GGA-PBEsol run on ScY4N5 in I4/m finished: formation enthalpy = -1.85 eV per atom
r²SCAN run on Ti3NbV2Bi2 in I4mm finished: formation enthalpy = -0.01 eV per atom
r²SCAN+D3(BJ) run on Sr2CuAgF8 in Fmmm (remark: doubtful: it includes the strain energy of another functional's geometry) finished: formation enthalpy = -2.93 eV per atom
HISS run on SrAg2P2 in I4/mmm, in the unit cell of SrPd2P2 finished: computed band gap E_g = 0.00 eV
r²SCAN run on ZrTaAl4 in F-43m finished: density ρ = 6.374 g/cm³, nearest-neighbor distance averaged over all atoms = 2.745 Å, unit-cell edge length a = 7.344 Å, mean distance between the zirconium site and the 16 closest atoms = 3.079 Å
MS-B86bl run on ordered TiS0.5Se0.5Te in Pm finished: N(E) within ~0.2 eV of E_F = 0.348 states/eV per atom
GGA-PBEsol run on RuPd2NiGe2 in P-4m2 finished: N(E) within ~0.2 eV of E_F = 0.781 states/eV per atom, Hill shear modulus = 43.68 GPa, aggregate Young's modulus Y (VRH) = 121.6 GPa, second-order elastic constant C11 = 209.9 GPa, second-order elastic constant C12 = 167.6 GPa, second-order elastic constant C13 = 162.1 GPa
SOGGA11 run on WMoNiAl in F-43m finished: N(E) within ~0.2 eV of E_F = 0.821 states/eV per atom, Fermi-surface average of v_F = 3.094 10⁵ m/s
GGA-PBEsol run on Cs2RbCl3 in P-3m1 (remark: without LO-TO splitting) finished: ω_max(Γ) = 145 1/cm
MN12-SX run on SrPbSSe in R3m, on the lattice of BaPbSSe finished: computed direct gap E_g,dir = 2.470 eV
DD-PBE0 run on Y3TaSe7 in Cmcm finished: computed direct gap E_g,dir = 0.935 eV
rev-vdW-DF2 run on SrPt3Ga2 in P6/mmm finished: volume = 18.7 A^3/atom
GGA-PBEsol run on Hf2ZrRh in P4/mmm, -0.8% [110] uniaxial strain (remark: without LO-TO splitting) finished: ω_max(Γ) = 189 1/cm
PET-OMat-S (machine-learned potential) run on Ag2GeTe3 in Imm2 finished: Hill shear modulus = 11.11 GPa, aggregate Young's modulus Y (VRH) = 30.46 GPa, Voigt-Reuss-Hill Poisson ratio ν_VRH = 0.371, longitudinal sound velocity v_l (polycrystalline) = 3.070 km/s, polycrystalline shear wave velocity = 1.389 km/s, elastic-constant Debye temperature T_D = 146.5 K
HISS run on Ti4IrAg in P4/mmm (remark: without LO-TO splitting) finished: ω_max(Γ) = 384 1/cm
HSE06 run on V5Pb in Cmmm finished: volume = 14.6 A^3/atom
GGA-PBEsol run on vacancy-ordered double perovskite Cs2SnCl6 finished: computed band gap E_g = 2.61 eV [observed: optical gap 3.97 eV (cubic vacancy-ordered double perovskite, powder, UV-visible reflectance/absorption)]
rVV10 run on CaMnAs in P4/nmm finished: magnetic moment = 0.70 Bohr magnetons per atom
r²SCAN run on MgGaAsO in Pca2_1 finished: volume = 16.8 A^3/atom
LDA (VWN) run on Pt2CuLi in Fm-3m finished: computed band gap E_g = 0.00 eV
r²SCAN run on AlWN3 in P2_1/m finished: bulk modulus = 61 GPa
r²SCAN run on Li4SrSb2 in R-3m (remark: without LO-TO splitting) finished: ω_max(Γ) = 386 1/cm
GGA-PBEsol run on Zr2TiRh in P4/mmm finished: N(E) within ~0.2 eV of E_F = 1.314 states/eV per atom, Fermi-surface average of v_F = 2.658 10⁵ m/s, Hill shear modulus = 45.50 GPa, aggregate Young's modulus Y (VRH) = 122.8 GPa, second-order elastic constant C11 = 185.6 GPa, second-order elastic constant C12 = 119.0 GPa
r²SCAN+rVV10 run on SrOCl in C2/m finished: electron band mass = 1.22 mₑ